| Compound | Space group | Case | experiment | Method | Remark | Result |
|---|---|---|---|---|---|---|
| Sc$_{2}$RuAgC | P4/mmm | - | - | DFT (PBEsol) | - | DOS near E$_{F}$ (about ±0.2 eV) 0.611 states/eV per atom; G$_{VRH}$ 71.75 GPa; modulus of elasticity (Hill average) 184.1 GPa; elastic stiffness coefficient c$_{11}$ 252.2 GPa; elastic stiffness coefficient c$_{12}$ 29.98 GPa; elastic stiffness coefficient c$_{13}$ 83.92 GPa |
| ScZrZn2 | P4/mmm | - | - | PBEsol+SOC | - | calculated bandgap 0.0 eV |
| MoRu2 | P-6m2 | - | - | DFT (r2SCAN) | - | phonon resistivity ρ$_{ph}$ perpendicular to c at T = 300 K 17.76 μΩ cm; phonon contribution to the c-axis resistivity at 300 K 26.85 μΩ cm; electron-phonon coupling strength λ 0.811; electron MFP at 300 K 4.008 nm |
| Ti$_{4}$Ru | R-3m | - | - | rev-vdW-DF2 | - | volume per atom 16 Å^3/atom |
| NbRu$_{2}$Ni | P4/mmm | - | - | HSE03 | - | volume per atom 14 Å^3/atom |
| SnPb3S3Se | R3m | - | - | DFT (r2SCAN) | - | lowest optical-branch frequency at the BZ center (negative for an imaginary mode) -40.09 cm⁻¹ |
| In5PSb4 | I-4 | - | - | vdW-DF-cx | - | volume per atom 33 Å^3/atom |
| InGa$_{2}$BAs$_{4}$ | Pmm2 | - | - | DFT (PBEsol) | - | lowest optical-branch frequency at the BZ center (negative for an imaginary mode) 46.91 cm⁻¹ |
| InGaN2 | I-42d | - | In0.5Ga0.5N (alloy, wurtzite, P63mc): band gap 1.75 eV (film, 295 K, optical absorption) | evGW0@r2SCAN | - | calculated bandgap 1.2 eV |
| YCuS$_{2}$ | Cm | - | YCuS2 (Pnma): volume 21.06 Å³/atom (diffraction) | PET-MAD-S 1.6 (machine-learned potential) | - | volume per atom 20 Å^3/atom |
| WMnSrBaO6 | F-43m, no. 216 | - | - | hybrid DFT (HSE06) | - | crystallographic density D$_{x}$ 6.930 g/cm^3; mean nearest-neighbour distance 2.128 Å; cell length a 8.125 Å; mean separation ⟨d⟩ between barium and its 12 closest neighbors 2.875 Å; mean separation ⟨d⟩ between strontium and its 12 closest neighbors 2.875 Å |
| TiSnSSe$_{3}$ | Cm | - | - | HSE06+D3(BJ) | - | calculated bandgap 0.8 eV |
| Sc$_{2}$MoAl$_{2}$Ga | C2/m | applied [010]–[100] shear of +3.6% | - | hybrid DFT (HSE06) | - | lowest optical-branch frequency at the BZ center (negative for an imaginary mode) 128.5 cm⁻¹ |
| Cs$_{2}$SrCdCl$_{6}$ | Fm-3m | - | - | hybrid DFT (HSE06) | - | lowest optical-branch frequency at the BZ center (negative for an imaginary mode) -28.67 cm⁻¹ |
| L21 YPd$_{2}$Sn | - | P = 5 GPa | - | DFT (r2SCAN) | without LO-TO splitting | ω$_{max}$(Γ) 184 cm⁻¹ |
| Nb$_{2}$IrCo$_{3}$ | R-3m | lattice fixed to that of Zr$_{2}$IrCo$_{3}$ | - | hybrid DFT (HSE06) | - | calculated bandgap 0.0 eV |
| NbAuAl$_{2}$ | P4/mmm | - | - | DFT (r2SCAN) | - | DOS near E$_{F}$ (about ±0.2 eV) 0.339 states/eV per atom; mean Fermi velocity ⟨v$_{F}$⟩ 5.004 10⁵ m/s; direction-averaged Drude plasma frequency 4.747 eV; Drude plasma frequency for light polarized in the basal plane 4.388 eV; Drude plasma frequency for light polarized along c 5.393 eV; orientationally averaged ρλ figure of merit 15.41 10⁻¹⁶ Ω m² |
| CrZrAs$_{2}$ | P-3m1 | - | - | optPBE-vdW | - | magnetization M 0.0 Bohr magnetons per atom |
| CuGeAsTe | R3m | lattice fixed to that of CuSiAsTe | - | HSE12+SOC | - | calculated bandgap 0.0 eV |
| VW | Fd-3m | superlattice with a 2 + 2 repeat | - | PBEsol+DMFT | - | largest screened d-shell local moment in the paramagnetic phase 0.221 μ_B; instantaneous d-shell moment (maximum over sites) 1.850 μ_B; m*/m$_{band}$ 1.202 |
| Cu$_{2}$Ga$_{2}$Se$_{2}$TeS | C2 | - | - | PBE0+SOC | - | bulk modulus 64 GPa |
| CsRb$_{2}$NbSe$_{3}$Te | Cm | - | - | DFT (LDA) | - | hole effective mass m$_{h}$* harmonically averaged over directions 2.333 mₑ |
| A15 Nb$_{3}$Ir | - | - | volume 16.92 Å³/atom (diffraction) | DFT (r2SCAN) | - | volume per atom 17 Å^3/atom |
| VRhSn | F-43m | lattice fixed to that of TaRhSn | - | hybrid DFT (HSE06) | - | lowest optical-branch frequency at the BZ center (negative for an imaginary mode) 173.7 cm⁻¹ |
| PdAuCuSn$_{2}$ | P3m1 | - | - | DFT (PBEsol) | - | lowest optical-branch frequency at the BZ center (negative for an imaginary mode) 36.61 cm⁻¹; phonon resistivity ρ$_{ph}$ perpendicular to c at T = 300 K 19.89 μΩ cm; phonon contribution to the c-axis resistivity at 300 K 35.66 μΩ cm; electron-phonon coupling strength λ 0.654; electron MFP at 300 K 5.771 nm |
| GaAlN$_{2}$ | Pmn2$_{1}$ | - | - | DFT (r2SCAN) | - | cell length a 3.145 Å; length of lattice vector b 5.449 Å; lattice constant c 5.090 Å; crystallographic density D$_{x}$ 4.748 g/cm^3; mean nearest-neighbour distance 1.899 Å; shortest Ga–neighbor distance in the first coordination shell 1.939 Å |
| GaAl$_{2}$P$_{2}$Sb | Imm2 | lattice fixed to that of GaAl$_{2}$P$_{2}$As | - | WC | - | calculated bandgap 0.7 eV |
| Al$_{3}$InS$_{6}$ | R3 | lattice fixed to that of Sc$_{3}$InS$_{6}$ | - | DFT (r2SCAN) | - | mean nearest-neighbour distance 2.510 Å; ⟨d⟩ from the Al site to its 6 NNs 2.559 Å |
| Ca4CdCuO6 | C2/m | - | - | PBEsol+SOC | - | largest local magnetic moment (spin contribution) 0.473 μ_B; largest orbital moment magnitude on any atom 0.021 μ_B |
| LiCuInAlTe$_{3}$S | P1 | - | - | hybrid DFT (HSE06) | - | calculated bandgap 2.1 eV |
| In$_{3}$Al$_{3}$As$_{2}$N$_{3}$Sb | Cm | - | - | DFT (LDA) | - | DOS near E$_{F}$ (about ±0.4 eV) 0.117 states/eV per atom |
| MgHgSe$_{2}$ | P-4m2 | - | - | DFT (PBEsol) | - | lowest optical-branch frequency at the BZ center (negative for an imaginary mode) 35.80 cm⁻¹; κ$_{l}$,avg (300 K) 1.956 W m-1 K-1; phonon thermal conductivity perpendicular to the c-axis at 300 K 2.149 W m-1 K-1; lattice contribution to the c-axis thermal conductivity at 300 K 1.570 W m-1 K-1; directionally averaged lattice thermal conductivity at 300 K without isotope scattering 1.976 W m-1 K-1 |